Calculated properties

When MgFe$_2$O$_4$ [I4$_1$/amd, no. 141] is calculated with SevenNet-0 (machine-learned potential) (remark: doubtful), the mean atomic volume is 11.2 A^3/atom. Experiment gives MgFe2O4 (P4122) a volume of 9.98 Å³/atom (diffraction).
We ran DFT-LDA on PtNiSi$_2$ [Pmn2$_1$, no. 31] (-1.6% biaxial strain in the (001) plane) and found that its electronic density of states near the Fermi level (within about 0.2 eV) is 0.295 states/eV per atom, its strain energy is 6.789 meV per atom and its average in-plane normal stress (+ tensile, − compressive) is -4.967 GPa.
When ordered AuCl$_{0.8}$Br$_{0.2}$ [I4/mmm, no. 139] is calculated with DFT (PBEsol), the E$_f$ is 0.18 eV per atom.
We ran PBE+U on SnHfO3 [Pm-3m] and found that its bulk modulus B is 167 GPa.
When antiperovskite Ti3InC [Pm-3m] is calculated with DFT (PBEsol), the mean atomic volume is 14.8 A^3/atom.
When CuIn$_2$Al$_3$O$_8$ [Cm, no. 8] (-1.6% biaxial strain in the (001) plane) is calculated with DFT (PBE), the mean atomic volume is 11.2 A^3/atom.
When γ-Si$_3$N$_4$ [Fd$\bar{3}$m, no. 227] is calculated with PET-MAD-S 1.6+D3(BJ) (machine-learned potential), the relative energy E$_{rel}$ (reference: I$\bar{4}$3d structure) is 46.92 meV per atom.
We ran DFT (PBEsol) on CsSnClI$_2$ [Pmmm, no. 47] and found that its average electron effective mass is 0.78 m0.
We ran HSE06 hybrid DFT on CdHgZnSe$_3$ [Imm2, no. 44] (on the lattice of CdHgZnS3) and found that its calculated minimum direct band gap is 1.513 eV.
We ran PBE+D3(BJ) on Zr$_2$Pt$_3$S$_2$Se$_8$ [P$\bar{3}$m1, no. 164] and found that its a is 3.718 Å, its cell length c is 26.90 Å, its volumetric mass density is 7.548 g/cm3 and its avg. NN distance r$_{NN}$ is 2.551 Å.
We ran optB88-vdW on Sr2TiSnO6 [I4/m] (-3% biaxial strain in the (100) plane) and found that its mean atomic volume is 12.5 A^3/atom.
We ran PET-MAD-S 1.6 (machine-learned potential) on In$_3$GaAsSb$_3$ [Pmm2, no. 25] and found that its E$_f$ is -0.24 eV per atom.